Calculated properties

PBEsol predicts that rubidium on the potassium site in tetragonal KNi2Se2 [I4/mmm, no. 139] (1/5 substitution) has a cell parameter a of 3.876 Å, a mean dopant–neighbour distance over the 20 closest atoms of 3.621 Å and a relative change in volume per atom of 1.524 %. PBEsol predicts that lead on the silver site (site 1 of 2) in orthorhombic Ag3Sb [Pmmn, no. 59] (8.33% Pb doping) has a cell parameter a of 4.725 Å, a unit cell dimension b of 6.242 Å, a c of 5.366 Å, a mean dopant–neighbour distance over the 12 closest atoms of 3.155 Å and a relative change in volume per atom of 6.196 %. r2SCAN+D3(BJ) predicts that bromine on the sulfur site in trigonal TiSSe [P-3m1, no. 164] (1/8 substitution) has a cell parameter a of 3.477 Å, a c of 11.89 Å, a mean dopant–neighbour distance over the 3 closest atoms of 2.662 Å and a relative change in volume per atom of 1.972 %. r2SCAN+D3(BJ) predicts that trigonal BiSbI6 [P312, no. 149] has a cell parameter a of 7.497 Å, a c of 7.027 Å, a theoretical density of 5.303 g/cm^3, a nearest-neighbor distance averaged over all atoms of 3.041 Å and an average spacing between adjacent layers of 7.027 Å. PBE predicts that orthorhombic Sc3In2N5 [Immm, no. 71] has a cell parameter a of 3.257 Å, a unit cell dimension b of 4.594 Å, a c of 16.15 Å, a theoretical density of 5.970 g/cm^3, a nearest-neighbor distance averaged over all atoms of 2.266 Å and a mean bond length at the Sc site for 6-fold coordination of 2.274 Å. rev-vdW-DF2 predicts that phosphorus on the selenium site in trigonal Mo2S3Se [P3m1, no. 156] (1/4 substitution) has a cell parameter a of 3.205 Å, a c of 12.27 Å, a mean dopant–neighbour distance over the 3 closest atoms of 2.416 Å and a relative change in volume per atom of -1.478 %. PBE predicts that carbon on the nitrogen site in WC-type NbN (biaxial ε_∥ = -0.5% on (0001), 3.7% C) has a cell parameter a of 2.945 Å, a c of 2.887 Å, a mean dopant–neighbour distance over the 6 closest atoms of 2.229 Å and a relative change in volume per atom of -0.024 %. r²SCAN gives MoAlB MAB phase a cell parameter a of 3.206 Å, a unit cell dimension b of 13.97 Å and a c of 3.098 Å. In the lab, MoAlB (Cmcm) shows a = 3.199, b = 13.922, c = 3.094 Å (single crystal, 293 K, single-crystal diffraction, on the paper's own axes). PBE predicts that tetragonal Cs2LiLaCl6 [I4/mmm, no. 139] has a cell parameter a of 7.667 Å, a c of 10.84 Å, a theoretical density of 3.255 g/cm^3, a nearest-neighbor distance averaged over all atoms of 2.893 Å and a mean bond length at the Cs site for 12-fold coordination of 3.833 Å. When Cs2LiLaCl6 (elpasolite, Fm-3m) is measured, the density is 3.3 g/cm³ (single crystal, Ce-doped). r²SCAN gives aluminum on the silicon site in tetragonal ThSiS [I4/mmm, no. 139] (1/10 substitution) a cell parameter a of 3.912 Å, a c of 17.30 Å, a mean dopant–neighbour distance over the 8 closest atoms of 2.955 Å and a relative change in volume per atom of 0.510 %. PBE gives orthorhombic Pd5In3 [Pbam, no. 55] a cell parameter a of 5.749 Å, a unit cell dimension b of 11.32 Å and a c of 4.244 Å. Experimentally, Pd5In3 (Pbam) has a = 5.6, b = 11.02, c = 4.239 Å (diffraction, on the paper's own axes). r²SCAN gives titanium on the germanium site in orthorhombic GeSiO4 [Cmmm, no. 65] (1/4 substitution) a cell parameter a of 6.085 Å, a unit cell dimension b of 6.156 Å, a c of 2.786 Å, a mean dopant–neighbour distance over the 6 closest atoms of 1.925 Å and a relative change in volume per atom of 1.727 %. PBEsol predicts that phosphorus on the carbon site in hexagonal Nb3CN2 [P-6m2, no. 187] (1/4 substitution) has a cell parameter a of 2.992 Å, a c of 8.674 Å, a mean dopant–neighbour distance over the 6 closest atoms of 2.350 Å and a relative change in volume per atom of 3.486 %. PBEsol gives rhombohedral AgTaO3 [R-3c, no. 167] a cell parameter a of 5.478 Å, a c of 13.82 Å, a theoretical density of 9.344 g/cm^3, a nearest-neighbor distance averaged over all atoms of 2.066 Å and a mean bond length at the Ag site for 3-fold coordination of 2.362 Å. In experiments on AgTaO3 (perovskite type), the density is 9.244 g/cm³ (X-ray cell volume). PBE predicts that trigonal Zn2STe [P3m1, no. 156] has a cell parameter a of 4.111 Å, a c of 6.755 Å, a theoretical density of 4.878 g/cm^3, a nearest-neighbor distance averaged over all atoms of 2.442 Å and a mean bond length at the S site for 4-fold coordination of 2.438 Å. PBE gives silicon on the aluminum site (site 2 of 4) in orthorhombic TiTaAl4 [Imma, no. 74] (1/16 substitution) a cell parameter a of 3.939 Å, a unit cell dimension b of 3.968 Å, a c of 24.52 Å, a mean dopant–neighbour distance over the 12 closest atoms of 2.798 Å and a relative change in volume per atom of -0.663 %.